According to HSE06@PBE, a sheet of TlI (space group Cmcm) (4 layers) has a theoretical lowest direct bandgap of 2.692 eV. In experiments on bulk TlI (Cmcm), the band gap is 2.87 eV (single crystal, 2 K, polarised reflectance).